- Sr$_2$NiMoO$_6$ in Fm$\bar{3}$m, no. 225, +1.5% shear deformation between [001] and [110]: PBEsol (remark: doubtful) magnetization M 0.2 μ_B/atom
- 1T-PtS$_2$, same cell size and shape as PtSe$_2$: LDA lowest Γ-point phonon frequency excluding acoustic modes (imaginary reported as negative) 255.3 cm-1
- hcp Ru in P6$_3$/mmc, no. 194: r²SCAN cell volume per atom 14 Å³ per atom [measured: volume 13.55 Å³/atom (diffraction)]
- TiW2Si2C5 in R3m: PBE computed VBM–CBM gap 0.0 eV
- ordered Ta$_{0.5}$Nb$_{0.5}$N in Cm, no. 8: PET-OMat-S (machine-learned potential) E$_f$ -1.2 eV/atom
- cubic SrRuO$_3$: vdW-DF-C09 magnetization M 0.3 μ_B/atom [measured: SrRuO3 (Pnma): saturation moment per atom 0.32 μB]
- LiBiGe2O6 in P4/mmm, at 9 GPa: PBE lowest Γ-point phonon frequency excluding acoustic modes (imaginary reported as negative) -222.7 cm-1
- HfSTe, sheet, +0.5% biaxial strain in its plane: HSE06 (remark: doubtful) conduction band minimum below the vacuum level 4.5 eV